Within DFT (r2SCAN), fcc metallic silver is found to have a volume of 17.3 Å³/atom. As measured, it has a volume of 17.05 Å³/atom (293 K, diffraction).
Within CHGNet 0.3.0 (machine-learned potential), CoSe (cobalt monoselenide) (No. 194) (+0.5% uniaxial strain along [0001]) (remark: doubtful: it relaxed to a cell whose proportions differ from the given one's by over 8%) is found to have a volume of 14.3 Å³/atom. In experiments on unstrained CoSe (P63/mmc), the volume is 15.12 Å³/atom (diffraction).
N2 Nb1 Ta1 (No. 174) (+1% uniaxial strain along [0001]) was studied in DFT (PBE), where its volume equals 11.7 Å³/atom.
Al1 K1 S1 Te1 (No. 25) (at 3 GPa) was studied in DFT (PBEsol), where its volume equals 29.1 Å³/atom.
Within rSCAN, B2 NiTi is found to have a volume of 13.3 Å³/atom. Measurements on NiTi (P21/m) find a volume of 13.69 Å³/atom (diffraction).
Within MACE-MPA-0 (machine-learned potential), Ge1 O8 Si3 (No. 149) (P312 order with 50% unlike pairs) is found to have a volume of 16.8 Å³/atom.
Within DFT (PBEsol), SiGe (P63/mmc) (at 2 GPa) is found to have a volume of 17.3 Å³/atom.
Within DFT (PBE), O6 Sr2 Ti1 Zr1 (No. 123) (at 3 GPa) is found to have a volume of 13.2 Å³/atom.
Si2 Sr1 Zr1 (No. 38) was studied in DFT (PBEsol), where its volume equals 21.9 Å³/atom.
Within PBE+U, Cr1 F5 In1 (No. 63) is found to have a volume of 15.8 Å³/atom.
B19 TiPt (No. 51) was studied in DFT (PBE), where its volume equals 15.7 Å³/atom. When TiPt (Pm-3m) is measured, the volume is 16.26 Å³/atom (diffraction).
Cs2SnBr6 (cesium hexabromostannate(IV)) (No. 225) was studied in PET-MAD-S 1.6 (machine-learned potential), where its volume equals 36.4 Å³/atom.
Within DFT (PBEsol), Ag1 Cl2 Rb1 (No. 164) is found to have a volume of 26.2 Å³/atom.
MgZn3O4 (P3m1) was studied in DFT (PBE), where its volume equals 12.3 Å³/atom.
Within rev-vdW-DF2, C1 Pb1 Sn1 Ti1 (No. 156) (at 8 GPa) is found to have a volume of 19.5 Å³/atom.
Within Stillinger-Weber (force field), Cd2 S1 Se1 (No. 160) (+2% biaxial strain in the (0001) plane) is found to have a volume of 27.0 Å³/atom.
Within r2SCAN+rVV10, Ni2 Pr1 Si2 (No. 139) is found to have a volume of 15.4 Å³/atom. As measured, it has a volume of 15.72 Å³/atom (diffraction).
Within MACE-MPA-0 (machine-learned potential), PbZrO3 (lead(II) zirconate) (No. 99) is found to have a volume of 15.2 Å³/atom. In the lab, PbZrO3 (Pbam) shows a volume of 14.25 Å³/atom (300 K, diffraction).
Within DFT (LDA), LiF (Fm-3m) is found to have a volume of 7.7 Å³/atom. When it is measured, the volume is 8.17 Å³/atom (diffraction).
Within WC, Hf1 O6 Sn1 Zn2 (No. 146) is found to have a volume of 11.5 Å³/atom.
Within PBE+rVV10L, Sn2 Te6 Ti1 (No. 164) is found to have a volume of 30.0 Å³/atom.
Within DFT (PBEsol), Nb1 O5 Ta1 (No. 10) (-1% biaxial strain in the (010) plane) is found to have a volume of 12.1 Å³/atom.
Bi1 Cl6 Li1 Rb2 (No. 123) was studied in PET-MAD-S 1.6 (machine-learned potential), where its volume equals 30.5 Å³/atom.
Al8 Cu2 Pt1 Ru1 (No. 21) (-2.25% biaxial strain in the (001) plane) was studied in DFT (r2SCAN), where its volume equals 14.7 Å³/atom.
Ga1 Th1 (No. 63) was studied in r2SCAN+SOC, where its volume equals 25.7 Å³/atom. Measurements on Ga1 Th1 (Pnma) find a volume of 25.58 Å³/atom (diffraction).
Within MACE-MPA-0+D3(BJ) (machine-learned potential), In1 O3 Sc1 (No. 161) (at 6 GPa) is found to have a volume of 12.0 Å³/atom.
Mg1 O2 Zn1 (No. 46) (+2.25% uniaxial strain along [010]) was studied in rigid-ion Morse (force field), where its volume equals 11.9 Å³/atom.
Within PET-OMAD-S (machine-learned potential), P2Se5 (diphosphorus pentaselenide) (No. 43) (+2.4% biaxial strain in the (100) plane) is found to have a volume of 28.9 Å³/atom. Experiment gives unstrained P2Se5 (P21/c) a volume of 26.97 Å³/atom (295 K, diffraction).
Ge1 Ir1 Pt1 Si1 (No. 6) (+2.4% biaxial strain in the (001) plane) was studied in PET-OMAD-S (machine-learned potential), where its volume equals 15.4 Å³/atom.
La4 O9 Y2 (No. 12) (+2% biaxial strain in the (001) plane) was studied in MACE-MPA-0 (machine-learned potential), where its volume equals 15.9 Å³/atom.
PbSnNb2O6 (P4/mmm) was studied in DFT (PBEsol), where its volume equals 13.1 Å³/atom.
cubic gallium monoarsenide (-4.5% uniaxial strain along [111]) was studied in PET-OMAD-S (machine-learned potential), where its volume equals 22.1 Å³/atom. Experimentally, unstrained GaAs (F-43m) has a volume of 22.59 Å³/atom (diffraction).